Simulation summary

AlCoNi (P3m1) by EAM (force field) => minimum optical phonon frequency ω_min at the Γ point (imaginary modes negative) 135.4 1/cm
rutile SnO2 (P42/mnm), (100) surface, 9.6 Å film by HSE06@PBE => valence band maximum below the vacuum level 9.33 eV [experiment: SnO2 (rutile, P42/mnm): ionisation energy = 8.5 eV]
rock-salt InN (Fm-3m) by PW91 (remark: doubtful) => N(E) within ~0.4 eV of EF 0.042 states/eV per atom
NaCl-type BaS by PET-OMat-S (machine-learned potential) => mean atomic volume 33.7 Å³/atom [experiment: volume = 32.58 Å³/atom (diffraction)]
ClCsITl (110) (P4mm), film thickness 7.0 Å by DFT (PBE) => surface energy γ 0.06 J/m2
CTaTi (11-20) (P3m1), film thickness 10.7 Å by r2SCAN meta-GGA => surface energy γ 3.18 J/m2
rock-salt AlAs by RPBE => N(E) within ~0.4 eV of EF 0.381 states/eV per atom
CuPt-ordered InAlP2 (R3m), (11-20) surface, 6.0 Å film by PBE0@PBE => theoretical Eg^dir 1.909 eV [experiment: In0.5Al0.5P (zincblende random alloy, F-43m): smallest direct gap = 2.6 eV (film, low-temperature optical absorption)]